Task: estimate the r²SCAN+D3(BJ) result for ZrTe (P4/nmm).
Answer: mean atomic volume 25.1 Å³ per atom
Experimentally, ZrTe (P-6m2) has a volume of 23.68 Å³/atom (diffraction).

Task: estimate the N12 result for SrIrGe3 (I4mm).
Answer: N(E) within ~0.2 eV of EF 0.337 states/eV per atom

Task: estimate the vdW-DF3-opt1 result for TiHf2S6 (P-3m1).
Answer: mean atomic volume 20.6 Å³ per atom

Task: estimate the r²SCAN0+SOC result for AlGa2B2N5 (R3m).
Answer: mean atomic volume 8.8 Å³ per atom

Task: estimate the hybrid DFT (HSE06) result for LiCo2GaS4 (I-42m).
Answer: mean atomic volume 19.6 Å³ per atom

Q: What does hybrid DFT (HSE06) give for WV2Si2 (P4/mbm)?
A: The calculated band-gap energy is 0.00 eV.

Task: estimate the MACE-MPA-0 (machine-learned potential) result for Cd3MgSeTeS2 (Amm2).
Answer: bulk elastic modulus 43 GPa

Q: What does hybrid DFT (HSE06) give for InBi (P4/nmm) (+1.6% biaxial strain in the (001) plane) (remark: without LO-TO splitting)?
A: The highest-frequency Γ mode without LO–TO splitting is 123 cm-1.

Q: What does DFT (PBEsol) give for SnZnSb2 (P-4m2)?
A: The frequency of the lowest Γ-point optical mode (negative values denote imaginary frequencies) is 43.62 cm-1, the average lattice thermal conductivity at 300 K is 12.10 W/m-K, the phonon thermal conductivity perpendicular to the c-axis at 300 K is 12.30 W/m-K, the phonon thermal conductivity along the c-axis at 300 K is 11.72 W/m-K and the average lattice thermal conductivity of the isotopically pure crystal at 300 K is 12.40 W/m-K.
Measurements on SnZnSb2 (I-42d) find a thermal conductivity of 4.1 W/(m K) (polycrystal, 85% dense, 295 K, less the electrons' part, laser flash).

Q: What does DFT-LDA give for GeSe (R-3m) (shear strain of +2.4% between the [1-100] and [11-20] directions)?
A: The calculated band-gap energy is 0.00 eV.
Measurements on unstrained GeSe (orthorhombic, Pnma) find a band gap of 1.16 eV.

Q: What does MN15-L give for Mg3BN3 (P4/mmm) (+3% biaxial strain in the (001) plane, other dimensions held)?
A: The calculated min. direct gap is 0.569 eV.

Q: What does DFT (PBEsol) give for TaWGe2Si2 (Amm2)?
A: The mean atomic volume is 14.6 Å³ per atom.